First-principles data

With PET-MAD-S 1.6 (machine-learned potential), we obtain for HfZr₂N [#71] a lowest optical phonon at the zone centre (negative if imaginary) of 128.6 cm⁻¹. With DFT-r2SCAN, we obtain for CoPdAgIn [#47] a lowest optical phonon at the zone centre (negative if imaginary) of 93.04 cm⁻¹. With DFT-PBEsol, we obtain for InSn [#123] (remark: doubtful) a mean Fermi velocity of 10.68 10⁵ m/s. With DFT-PBEsol, we obtain for ordered Cd₀.₂₅Zn₀.₇₅S [#160] a theoretical band gap of 1.52 eV. Experiment gives Cd0.25Zn0.75S (alloy, P63mc) a band gap of 3.2 eV (film, optical absorption). With DFT-PBEsol, we obtain for Li₃AgCl₄ [#160] a theoretical smallest direct gap of 2.628 eV. With TASK, we obtain for Be₂Zn₃Se₄Te [#160] a theoretical smallest direct gap of 2.976 eV. With DFT-HSE06, we obtain for MgCd2S2Se [I-4m2] a theoretical band gap of 2.40 eV. Calculations on AgHS [#39] (-1.5% biaxial strain in the (100) plane) with LC-ωPBE yield a theoretical band gap of 7.96 eV. With DFT-r2SCAN, we obtain for Al₃N₂P [#156] (+1.5% shear strain between [0001] and [11-20]) (remark: without LO-TO splitting) a top optical phonon of 785 cm-1. With DFT (LDA), we obtain for Y₄Sn₂N [#139] (on the lattice of Y4Ge2N) a density of states within about 0.2 eV of the Fermi level of 0.706 states/eV per atom. Calculations on Hf₂Zr₄Ni₅Ru [#107] with DFT-r2SCAN yield a volume of 16.3 Å³/atom. Calculations on Ta₄Ni₃ [#191] with PBEsol+DMFT yield a largest lasting moment of a d shell in the paramagnet of 0.081 μB, a largest instantaneous moment of a d shell of 1.074 μB and a mass enhancement of the quasiparticles of 1.139. With DFT-HSE06, we obtain for CdZn3Se3Te [Cm] (+1.5% uniaxial strain along [001]) (remark: without LO-TO splitting) a top optical phonon of 197 cm-1. With DFT-PBEsol, we obtain for Rb₄AuCl₃ [#221] an elastic constant C44 of 4.42 GPa, a Poisson's ratio (Hill average) of 0.284, a longitudinal speed of sound in a polycrystal of 2.596 km/s, a transverse speed of sound in a polycrystal of 1.425 km/s and an elastic Debye temperature of 142.7 K. With revM11, we obtain for ordered Mg₀.₂₅Zn₀.₇₅Se [#156] (on the lattice of MgZn3S4) a theoretical smallest direct gap of 7.907 eV. Calculations on TiWZn₄ [#123] with HSEsol+SOC yield a density of states within about 0.2 eV of the Fermi level of 0.250 states/eV per atom. With DFT-PBEsol, we obtain for Sc3Co2Sn [P4/mmm] a volume of 17.0 Å³/atom. Calculations on LiScPtSn [#216] (+3% biaxial strain in the (001) plane) with MACE-MPA-0 (machine-learned potential) yield a volume of 17.6 Å³/atom. With DFT-HSE06, we obtain for NiAuAgIn [#119] a density of states within about 0.2 eV of the Fermi level of 0.375 states/eV per atom, a mean Fermi velocity of 8.905 10⁵ m/s, a shear modulus (Hill average) of 24.59 GPa, a Young's modulus (Hill average) of 69.16 GPa, an elastic constant C11 of 135.6 GPa and an elastic constant C12 of 110.6 GPa. With DFT-r2SCAN, we obtain for Cu2Ge4SbAs5 [Cm] a density of states within about 0.4 eV of the Fermi level of 0.156 states/eV per atom, a highest zone-centre vibration of the computed cell of 266.4 cm⁻¹ and an energy of mixing from CuGe2As3 and CuGe2Sb3 in the Imm2 structure of 20.46 meV/atom. Calculations on CsRb₂NbSe₃Te [#8] with DFT-PBEsol yield an energy of formation of -1.01 eV/atom. Calculations on rock-salt InTe (-1% uniaxial strain along [111]) with DFT-HSE06 yield a density of states within about 0.2 eV of the Fermi level of 0.457 states/eV per atom, a mean Fermi velocity of 9.879 10⁵ m/s, an energy relative to the unstrained cell of 0.382 meV/atom and a uniaxial stress, positive in tension of -0.308 GPa. With GW (G0W0 from HSE06), we obtain for CdGaAsS [#160] (-1% biaxial strain in the (0001) plane) a theoretical smallest direct gap of 1.788 eV. Calculations on Ti₂FeIr₂PdAl₂ [#115] (-1% biaxial strain in the (001) plane) with MN15-L yield a net moment of 0.13 μB/atom. With MS2, we obtain for LiRuF₆ [#149] (+1.2% biaxial strain in the (0001) plane) a largest spin moment on one atom of 2.124 μB. Calculations on La2Ti4PdRh3 [Amm2] with PET-MAD-S 1.6 (machine-learned potential) yield a bulk modulus of 102 GPa. With LDA+SOC, we obtain for Fe₂Pt₂Al [#12] a density of states within about 0.2 eV of the Fermi level of 0.856 states/eV per atom, a largest spin moment on one atom of 2.406 μB and a largest orbital moment on one atom, in size of 0.039 μB. With DFT-r2SCAN, we obtain for Ba₂Rh₄Ge₂AsP [#38] a density of states within about 0.4 eV of the Fermi level of 0.443 states/eV per atom, a highest zone-centre vibration of the computed cell of 347.6 cm⁻¹ and an energy of mixing from BaRh2GeP and BaRh2GeAs in the I4mm structure of 1.580 meV/atom. Calculations on AgRhSe₂ [#166] with SCAN yield an energy of formation of -0.27 eV/atom. With BLYP, we obtain for PtRh [#166] a density of states within about 0.4 eV of the Fermi level of 1.579 states/eV per atom. With DFT-HSE06, we obtain for BaAlF₆ [#225] a lowest optical phonon at the zone centre (negative if imaginary) of 18.90 cm⁻¹. With DFT-PBEsol, we obtain for Si₂CGe [#115] (-0.5% uniaxial strain along [100]) a volume of 15.0 Å³/atom.